First-principles data

crystal	symmetry	system	method	volume per atom [Å^3/atom]	experimental value
CrMgF₅	C2/c, no. 15	-	r2SCAN+U	11.9	-
Ru2VO7	Cc	-	r2SCAN+rVV10	10.3	-
MoRe2Si	Fm-3m	-	PBEsol	14.0	-
LaTiAs2	Pbcm	no spin	r2SCAN+rVV10	23.6	-
Sb₂S	R-3m, no. 166	-	r2SCAN+rVV10	35.4	-
Th₄Sr₂H₁₃	Pmm2, no. 25	-	r²SCAN	13.6	-
BaBiCuF7	P21/c	-	r²SCAN	14.4	-
TlNaBr₄	P2₁/c, no. 14	-	r2SCAN+rVV10	32.4	-
ScTiSi	I4/mmm	-	r²SCAN	18.3	-
ZrNi₂CN₄	Pmm2, no. 25	-	r2SCAN+rVV10	14.8	-
GeSe	R-3m	-	r2SCAN+D4	24.0	GeSe (Pnma): volume = 22.91 Å³/atom (diffraction)
GaAgS₂	R-3m, no. 166	-	PBEsol	17.1	GaAgS2 (I-42d): volume = 21.30 Å³/atom (diffraction)
PdMgC	P1, no. 1	-	r²SCAN	13.5	-
Li7Mn9Rh7O32	R3m	-	r2SCAN+U	10.4	-
Pd3Ge2O5	Cm	-	r²SCAN	11.2	-
NbInF₈	P4/mmm, no. 123	-	r2SCAN+rVV10	12.8	-
LiMnNiSn	F-43m	-	r²SCAN	14.2	-
TiRbTe₂	R-3m, no. 166	-	r2SCAN+rVV10	31.2	-
SnTa	P-3m1, no. 164	-	r²SCAN	26.5	-
CuAl3O6	P21/c	-	r²SCAN	8.7	-
Mn₂Si₃O₈	P222₁, no. 17	-	r²SCAN	13.6	-
Ba3Ru2P4	P21	-	r²SCAN	26.3	-
CBi	P2₁, no. 4	-	r2SCAN+rVV10	21.6	-
CoKCsH₃	P-3, no. 147	-	r²SCAN	21.1	-